Calculated properties

Crystal, Symmetry, Functional, Remark, Result, expt.
Hf2IrGe2, P4/mbm, r²SCAN, -, enthalpy of formation -0.78 eV per atom, -
monoclinic Mn13Fe3O32, C2/m, r2SCAN+U, -, average QTAIM atomic volume of Mn 6.8 Å3; average QTAIM atomic volume of Fe 6.8 Å3; average QTAIM atomic volume of O 12.9 Å3, -
trigonal Rb3Na(SeO3)2, P-3m1, r²SCAN, -, calculated min. direct gap 4.72 eV, -
orthorhombic AgTaO(SeO3)2, Cmcm, r2SCAN+rVV10, -, Vzz at the Se nucleus -39.0 ×10²¹ V/m²; quadrupole asymmetry parameter for selenium 0.39, -
cubic ZrFe, Pm-3m, r²SCAN, -, unscreened Drude plasma frequency ħω_p 3.83 eV; lowest plasmon frequency 11.49 eV; αs (opaque sample) 41 %; visible light transmission (VLT) through a 10 nm film 19 %; ⟨ε2^inter⟩ (800–2500 nm) 41, -
Mg2AuZn, Cmcm, r²SCAN, -, smallest zinc–zinc separation d_min 2.50 Å; minimum Au–Zn interatomic distance 2.60 Å; minimum Mg–Au interatomic distance 2.72 Å, -
monoclinic Pd2Pt2Sn, C2/m, r²SCAN, -, L* value 82; a* value -1; yellowness (b*) 7; C* value in CIELAB color space 8, -
orthorhombic Ca4Rh, Cmce, r2SCAN+rVV10, -, width of the hyperbolic region 0.00 eV; ⟨ε2^inter⟩ (800–2500 nm) 31, -
Pd2Au2Zn, I4/mmm, r²SCAN, "metallic, and in good metals electrons carry most of the heat", electronic heat conductivity λe at 300 K by the Wiedemann–Franz–Lorenz law 230 W/(m K); bulk-to-shear modulus ratio 3.88; longitudinal wave speed cL 3.88 km s⁻¹; shear-wave speed cs 1.70 km s⁻¹; average elastic wave velocity vm 1.92 km s⁻¹; ΘD 229 K; theoretical minimum κL 0.65 W/(m K), -
cadmoselite (cadmium selenide), -, r2SCAN+rVV10, -, bulk-to-shear modulus ratio 3.84; longitudinal wave speed cL 3.60 km s⁻¹; shear-wave speed cs 1.58 km s⁻¹; average elastic wave velocity vm 1.79 km s⁻¹; ΘD 175 K; theoretical minimum κL 0.40 W/(m K), "longitudinal speed of sound 3.68 km/s (polycrystal, 295 K, ultrasonic pulse-echo), transverse speed of sound 1.622 km/s (polycrystal, 295 K, ultrasonic pulse-echo), mean speed of sound 1.831 km/s (polycrystal, 295 K, ultrasonic pulse-echo), Debye temperature 181 K"
tetragonal Pd14AgSb, P4/mmm, r²SCAN, -, Fermi-level density of states g(EF) in the presence of SOC 1.14 per eV per atom, -
monoclinic K2CoI4, P21/m, HSE06, -, calculated VBM–CBM gap 3.38 eV, -